First-principles data

## WMoN₂ (#164), under uniaxial strain of -1.5% in the [11̄00] direction
DFT (PBE) results
mean ε_trans: 0.376 %

## Cd₂Zn₃S₄Se (#160), P = 0.5 GPa
r2SCAN+rVV10 results
calculated lowest direct band-gap energy E_dir: 1.705 eV

## AlB₂N₃ (#156)
DFT (PBEsol) results
static dielectric constant: 9.1

## Ge₂SnTiO₆ (#225), P = 3 GPa
DFT (PBEsol) results
calculated lowest direct band-gap energy E_dir: 1.879 eV

## ScInBi₂O₆ (#146), +2.25% [0001]/[112̄0] shear strain
DFT (PBE) results
calculated band-gap energy: 2.91 eV

## GeSiO₄ (#14), under uniaxial strain of +1.5% in the [001] direction
DFT (PBEsol) results
maximum first-shell bond length around silicon: 1.851 Å
mean ε_trans: -0.403 %

## Hf3ZrO8 (P-4m2)
DFT (PBEsol) results
static dielectric constant: 60.3

## rock-salt AgCl (Fm-3m), +3% shear strain between [001] and [110]
DFT (PBEsol) results
static dielectric constant: 12.2
experimental value: unstrained AgCl (Fm-3m): static permittivity 12.3 (at 2 MHz)

## Ag₃Cu₂NiSn₂ (#6), +1.5% biaxial strain parallel to (001)
PET-OMat-S (machine-learned potential) results
cell volume per atom: 17.0 Å³ per atom

## ZrTaNb₂N₄ (#166), P = 4 GPa
DFT (PBEsol) results
cell volume per atom: 10.7 Å³ per atom

## Pd₄Ni₃ (#166), ferromagnetic (112̄0) sheets with alternating magnetization
DFT (PBEsol) results
net spin moment: 0.00 Bohr magnetons per atom

## Ba₂SnO₄ (#62), P = 6 GPa
DFT (PBEsol) results
calculated lowest direct band-gap energy E_dir: 2.941 eV

## WO₃ (#129)
PET-OMat-S (machine-learned potential) results
remark: doubtful
cell volume per atom: 14.3 Å³ per atom
experimental value: volume 13.83 Å³/atom (diffraction)

## B2 PtAl (#221)
PET-OMat-S (machine-learned potential) results
E − E(P213): 112.0 meV per atom

## TiSiO4 (Pmma), +2.25% biaxial strain in the (001) plane, other dimensions held
DFT (PBE) results
strain energy per atom: 14.50 meV per atom
average in-plane stress (σxx + σyy)/2 (tensile > 0): 4.849 GPa

## BaSi (#63)
PET-OMat-S (machine-learned potential) results
remark: without LO-TO splitting
top zone-centre optical mode: 334 cm^-1

## NaLaBiI (#123)
PBE+D3 results
remark: doubtful
arithmetic mean of the Voigt and Reuss shear moduli: 17.39 GPa
Young's modulus (Voigt–Reuss–Hill average): 44.83 GPa
elastic modulus C11: 57.85 GPa
elastic modulus C12: 46.41 GPa
elastic modulus C13: 8.21 GPa
elastic modulus C33: 78.72 GPa

## InAlPSb (#25), P = 1.5 GPa
DFT (PBEsol) results
cell volume per atom: 21.2 Å³ per atom

## VWC2 (P-6m2), +6.75% shear strain between [1-100] and [0001]
r2SCAN meta-GGA results
calculated band-gap energy: 0.00 eV

## Nb₄AlC₃ MAX phase, under uniaxial strain of -0.75% in the [11̄00] direction
DFT (PBEsol) results
unit-cell edge length a: 3.104 Å
unit-cell parameter c: 24.18 Å
crystal density: 7.124 g/cc
avg. NN distance rNN: 2.261 Å
shortest C–neighbor distance in the first coordination shell: 2.141 Å
maximum first-shell bond length around carbon: 2.237 Å
experimental value: unstrained Nb4AlC3 (413 MAX phase, P63/mmc): a = 3.123, c = 24.109 Å; unstrained Nb4AlC3 (P63/mmc): density 7.06 g/cm³ (theoretical density from lattice parameters)

## ZnGeO₃ ilmenite
DFT (PBE) results
unit-cell edge length a: 5.045 Å
unit-cell parameter c: 14.08 Å
crystal density: 5.970 g/cc
avg. NN distance rNN: 1.926 Å
experimental value: a = 4.957, c = 13.86 Å (ilmenite type, high-pressure phase)

## WMoS₄, 2D sheet, biaxially strained in plane by +2.25%
GFN1-xTB (tight binding) results
strain energy per atom: 11.29 meV per atom
mean in-plane stress (σxx + σyy)/2 (negative in compression): 2.540 N/m

## Ga2Al3SbAs4 (I-4m2)
PET-OMat-S (machine-learned potential) results
elastic modulus C44: 45.62 GPa

## Na₂CO₃ (#12)
mBJ results
remark: doubtful
direction-averaged hole mass mh (harmonic mean): 4.243 m0